First-principles data

W3VSi5 [Imm2] / SevenNet-0 (machine-learned potential) (remark: without LO-TO splitting) / ω_max(Γ) 324 cm⁻¹
W2VGeSi5 [Cm] / MACE-MPA-0 (machine-learned potential) (remark: without LO-TO splitting) / ω_max(Γ) 386 cm⁻¹
Ge2Sc2Te5 [P-3m1] / rVV10 (remark: without LO-TO splitting) / ω_max(Γ) 227 cm⁻¹
LiInCl4 [R-3m] / GGA-PBEsol (remark: without LO-TO splitting) / ω_max(Γ) 335 cm⁻¹
TaRhCo2 [P4/mmm] / revPBE (remark: without LO-TO splitting) / ω_max(Γ) 242 cm⁻¹
zinc metatitanate [Pm-3m], at 8 gigapascals / rigid-ion Morse (force field) (remark: without LO-TO splitting) / ω_max(Γ) 836 cm⁻¹
2H-SiGe / PW91 (remark: without LO-TO splitting) / ω_max(Γ) 396 cm⁻¹; vs observed: Si0.5Ge0.5 (diamond-type random alloy, Fd-3m): highest zone-centre phonon 490 cm⁻¹ (film, 300 K, Raman scattering)
Zr2N2S [P-3m1], -1.2% equibiaxial strain in (11-20) / GGA-PBEsol (remark: without LO-TO splitting) / ω_max(Γ) 598 cm⁻¹